First-principles data

Within MACE-MPA-0 (machine-learned potential), CaLa2ZrO6 (R-3) is found to have a mean atomic volume of 15.4 Å3/atom.
Cu<sub>2</sub>FeAlO<sub>4</sub> (P-3m1, no. 164) (+3% biaxial strain in the (10-10) plane) was studied in DFT-PBEsol, where its mean atomic volume equals 10.1 Å3/atom.
Mn<sub>3</sub>CdGe<sub>2</sub> (P6/mmm, no. 191) was studied in DFT (LDA), where its mean atomic volume equals 14.8 Å3/atom.
TaCo<sub>2</sub> (Fd-3m, no. 227) (+1.5% biaxial strain in the (001) plane) was studied in AM05, where its mean atomic volume equals 12.3 Å3/atom. When unstrained TaCo2 (Fd-3m) is measured, the volume is 12.59 Å³/atom (diffraction).
Within SevenNet-0 (machine-learned potential), ordered Zr<sub>0.5</sub>Ti<sub>0.5</sub>GeO<sub>4</sub> (I-4, no. 82) is found to have a mean atomic volume of 10.3 Å3/atom.
Ba<sub>2</sub>Pd<sub>4</sub>AuSb<sub>3</sub> (P-4m2, no. 115) was studied in DFT-r2SCAN, where its mean atomic volume equals 24.0 Å3/atom.
RhIn<sub>2</sub> (Fm-3m, no. 225) was studied in r²SCAN+D3(BJ)-ATM, where its mean atomic volume equals 20.9 Å3/atom.
ordered Ga<sub>0.2</sub>Al<sub>0.8</sub>N (I-4, no. 82) (+1% uniaxial strain along [110]) was studied in PET-OMat-S (machine-learned potential), where its mean atomic volume equals 10.9 Å3/atom.
Mg<sub>3</sub>VIr<sub>4</sub> (R-3m, no. 166) was studied in SevenNet-0 (machine-learned potential), where its mean atomic volume equals 14.8 Å3/atom.
Within DFT-r2SCAN, ScWMo<sub>4</sub> (C2/m, no. 12) is found to have a mean atomic volume of 16.3 Å3/atom.
Within PET-OMAD-S (machine-learned potential), CaIn<sub>2</sub>CdCl<sub>6</sub> (R3, no. 146) is found to have a mean atomic volume of 27.9 Å3/atom.
Within HSE12s, Nb<sub>3</sub>Ru<sub>4</sub>In (R-3m, no. 166) is found to have a mean atomic volume of 15.5 Å3/atom.
Sr<sub>2</sub>Zn<sub>3</sub>Ga<sub>4</sub>Si (P-4m2, no. 115) (-0.8% biaxial strain in the (001) plane) was studied in DFT-r2SCAN, where its mean atomic volume equals 19.9 Å3/atom.
Sc<sub>4</sub>Sb<sub>3</sub>Se (Cmmm, no. 65) (+0.5% biaxial strain in the (001) plane) was studied in DFT-r2SCAN, where its mean atomic volume equals 24.5 Å3/atom.
Within DFT-PBEsol, Ta<sub>2</sub>Nb<sub>9</sub> (C2/m, no. 12) (+3% uniaxial strain along [001]) is found to have a mean atomic volume of 17.6 Å3/atom.
Within DFT (LDA), cubic niobium(IV) carbide is found to have a mean atomic volume of 11.0 Å3/atom. Measurements on NbC (Fm-3m) find a volume of 11.16 Å³/atom (diffraction).
Within SCAN+rVV10, Ti<sub>2</sub>PtNiSi<sub>2</sub> (R3m, no. 160) (-1.2% uniaxial strain along [11-20]) is found to have a mean atomic volume of 15.2 Å3/atom.
Within DFT-r2SCAN, ordered Cd<sub>0.75</sub>Hg<sub>0.25</sub>S (Pm-3m, no. 221) is found to have a mean atomic volume of 20.5 Å3/atom.
MnCo<sub>5</sub>P (P4/mmm, no. 123) was studied in DFT-PBEsol, where its mean atomic volume equals 10.5 Å3/atom.
Within PET-OMAD-S (machine-learned potential), ordered Si<sub>0.5</sub>Sn<sub>0.5</sub> (P6<sub>3</sub>mc, no. 186) (+2% biaxial strain in the (0001) plane) is found to have a mean atomic volume of 27.7 Å3/atom.
Within DFT-PBEsol, Na<sub>3</sub>CrH<sub>6</sub> (C2/m, no. 12) (-1.5% biaxial strain in the (001) plane) is found to have a mean atomic volume of 10.8 Å3/atom.
Within DFT-PBEsol, NpCuNO (P4/nmm, no. 129) is found to have a mean atomic volume of 11.5 Å3/atom.
RbCdCl2Br (P4/mmm) (+1% uniaxial strain along [001]) was studied in r²SCAN0, where its mean atomic volume equals 29.9 Å3/atom.
PuRu (Pm-3m, no. 221) was studied in PET-OMat-S (machine-learned potential), where its mean atomic volume equals 19.2 Å3/atom. Experimentally, it has a volume of 19.03 Å³/atom (diffraction).